Simulation summary

Q: What does DFT-PBE give for the (100) surface of RuNi3 (space group Pmmn) (6.2 Å film)?
A: The calculated E_gap is 0.00 eV.

Q: What does DFT-r2SCAN give for a (110)-oriented surface of α-BiLi (11.8 Å film)?
A: The calculated E_gap is 0.00 eV.
When bulk BiLi (P4/mmm) is measured, the band gap is 0 eV (a metal, no gap).

Q: What does HSE06@PBE give for a (11-20)-oriented surface of trigonal GaInN2 (space group P3m1, #156) (10.1 Å film)?
A: The calculated E_gap is 1.62 eV.
Experiment gives In0.5Ga0.5N (alloy, wurtzite, P63mc) a band gap of 1.75 eV (film, 295 K, optical absorption).

Q: What does HSE06@PBE give for a (0001)-oriented surface of Na3As-type Rb3Sb (11.1 Å film)?
A: The calculated E_gap is 0.75 eV.
Measurements on Rb3Sb (cubic) find a band gap of 1.0 eV (p-type).

Q: What does MS2 give for cubic PbSiO3 (space group Pm-3m, #221)?
A: The calculated E_gap is 1.77 eV.

Task: estimate the PBE0@PBE result for a (110)-oriented surface of zinc-blende GaN (space group F-43m, #216) (6.4 Å film).
Answer: calculated E_gap 3.54 eV
In the lab, bulk GaN (cubic, F-43m) shows a band gap of 3.3 eV.

Task: estimate the DFT-HSE06 result for a (11-20)-oriented surface of rhombohedral HgCdSTe (space group R3m, #160) (6.6 Å film).
Answer: calculated E_gap 1.81 eV

Q: What does DFT (LDA) give for trigonal SnBi2K2S6 (space group P-31m, #162)?
A: The calculated E_gap is 1.00 eV.

Task: estimate the DFT-HSE06 result for a sheet of rhombohedral GeBi2Te4 (space group R-3m, #166) (2 layers).
Answer: calculated E_gap 1.00 eV
Measurements on bulk GeBi2Te4 (R-3m) find a band gap of 0.18 eV.

Q: What does DFT-PBE give for a (11-20)-oriented surface of trigonal BaSb2O6 (space group P-31m, #162) (8.1 Å film)?
A: The calculated E_gap is 2.09 eV.

Task: estimate the DFT-PBEsol result for the (100) surface of GaPO4 (space group I-4) (4.9 Å film).
Answer: calculated E_gap 3.02 eV
Measurements on bulk GaPO4 (P3121) find a band gap of 7.1 eV.

Task: estimate the PBE+D3 result for a sheet of Sn2ZnO3 (space group P21/m) (1 layer).
Answer: calculated E_gap 2.38 eV

Q: What does DFT-PBE give for MgSnO2 (space group P21/m)?
A: The calculated E_gap is 1.96 eV.

Task: estimate the PBE+D3(BJ) result for monoclinic Ga4TeSe2S (space group P2/m, #10).
Answer: calculated E_gap 0.77 eV

Q: What does HSE06+D3(BJ) give for Li4SrN2 (space group I41/amd)?
A: The calculated E_gap is 1.93 eV.

Task: estimate the PW91 result for Mg2AsI (space group R3m).
Answer: calculated E_gap 0.73 eV

Task: estimate the DFT-PBEsol result for the (11-20) surface of InGaAsSb (space group R3m) (8.6 Å film).
Answer: calculated E_gap 0.76 eV

Q: What does LDA (VWN) give for cubic MnS (space group Fm-3m, #225) (remark: not the ground state)?
A: The calculated E_gap is 0.00 eV.

Task: estimate the HSE06@PBE result for rhombohedral NbAg3Te3S (space group R3m, #160).
Answer: calculated E_gap 1.81 eV

Q: What does DFT-r2SCAN give for trigonal AlInYN3 (space group P3m1, #156)?
A: The calculated E_gap is 2.00 eV.

Q: What does DFT-PBEsol give for monoclinic Mg2GeSiN4 (space group Pc, #7)?
A: The calculated E_gap is 3.39 eV.

Task: estimate the rSCAN result for a sheet of Mo2WS4Se2.
Answer: calculated E_gap 1.85 eV

Task: estimate the DFT-HSE06 result for the (100) surface of KGaF4 (space group I-4m2) (14.9 Å film) (remark: doubtful: the result may owe much to the strain of another method's geometry).
Answer: calculated E_gap 7.05 eV

Task: estimate the DFT-PBEsol result for the (0001) surface of LiFe6Ge4 (space group R-3m) (6.4 Å film).
Answer: calculated E_gap 0.00 eV